First-principles data

## Nb6AlGa [Pm-3]
MS0 results
volume: 17.1 Å³ per atom

## HfPdAgAl [F-43m]
DFT (r2SCAN) results
volume: 16.9 Å³ per atom

## Cs4K3RbCd8Sb4As4 [P1]
DFT (r2SCAN) results
volume: 33.1 Å³ per atom

## K2MgGeS4 [I-42m]
DFT (r2SCAN) results
volume: 23.9 Å³ per atom

## A15 V3Rh
DFT (r2SCAN) results
volume: 13.4 Å³ per atom
measured: volume = 13.54 Å³/atom (diffraction)

## ZrHf2S [Cmcm]
mBEEF results
volume: 18.5 Å³ per atom

## GaAl4InP3Sb3 [Pm]
DFT-PBEsol results
volume: 25.2 Å³ per atom

## HgMgSe2 [I-42d]
PET-OMat-S (machine-learned potential) results
volume: 28.8 Å³ per atom

## Mg3CdCu6Si2 [P3m1]
DFT (r2SCAN) results
volume: 14.1 Å³ per atom

## Ti3Ni2Pt2Bi4 [C2]
DFT-PBEsol results
volume: 20.8 Å³ per atom

## BaSrGeAs2 [P21]
DFT (r2SCAN) results
volume: 30.0 Å³ per atom

## orthorhombic PtSi [Pnma]
DFT-PBEsol results
volume: 14.9 Å³ per atom
measured: volume = 14.95 Å³/atom (diffraction)

## TiNb3Al6Pt6 [Pmm2]
DFT (r2SCAN) results
volume: 15.6 Å³ per atom

## AgSn4 [Ccce]
SOGGA results
remark: doubtful: it relaxed to a cell whose proportions differ from the given one's by over 8%
volume: 24.5 Å³ per atom

## Tl2VCl3F3 [Fmm2]
DFT (r2SCAN) results
volume: 22.8 Å³ per atom

## PtSe4 [P21/c]
rVV10 results
volume: 23.7 Å³ per atom

## Ti3Co2RuSi3 [Amm2]
DFT (r2SCAN) results
volume: 13.2 Å³ per atom

## ScVO4 [P2/c]
hybrid DFT (HSE06) results
volume: 10.2 Å³ per atom
measured: ScVO4 (I41/amd): volume = 11.79 Å³/atom (296 K, diffraction)

## antifluorite Be2C
PET-MAD-S 1.6 (machine-learned potential) results
volume: 6.7 Å³ per atom
measured: volume = 6.77 Å³/atom (diffraction)

## PtCoCu2Al4 [I4/mmm]
DFT (r2SCAN) results
volume: 12.9 Å³ per atom

## NaCl-type GdP
DFT (r2SCAN) results
volume: 23.6 Å³ per atom

## IrRh5Pt2Al8 [Fmmm]
DFT (r2SCAN) results
volume: 13.6 Å³ per atom

## BaRh2Zn [R-3m]
DFT-PBEsol results
volume: 22.9 Å³ per atom

## BaNi2P2O8 [R-3]
CHGNet 0.3.0 (machine-learned potential) results
volume: 12.6 Å³ per atom
measured: volume = 11.98 Å³/atom (173 K, diffraction)

## Sc2FeRuCo4C2 [I4/mmm]
DFT-PBEsol results
volume: 11.1 Å³ per atom

## Zr2Ag4Zn3 [Fmmm]
SevenNet-l3i5 (machine-learned potential) results
volume: 17.7 Å³ per atom

## NaLiTe [P4/nmm]
PET-OMAD-S (machine-learned potential) results
volume: 24.4 Å³ per atom
measured: NaLiTe (Pnma): volume = 25.07 Å³/atom (diffraction)

## BeCN2 [I-4m2]
hybrid DFT (HSE06) results
volume: 9.5 Å³ per atom

## Fe3S4 [C2/m]
PET-OMat-S (machine-learned potential) results
volume: 13.5 Å³ per atom
measured: Fe3S4 (R-3m): volume = 17.13 Å³/atom (diffraction)

## UIr2Si2 [P4/nmm]
DFT (r2SCAN) results
remark: not the ground state; doubtful
volume: 16.8 Å³ per atom
measured: volume = 16.25 Å³/atom (diffraction)

## Mn2ZrWO8 [Cmmm]
r2SCAN+rVV10 results
remark: not the ground state
volume: 11.4 Å³ per atom

## SrCaAg2 [P4/mmm]
DFT-PBEsol results
volume: 26.1 Å³ per atom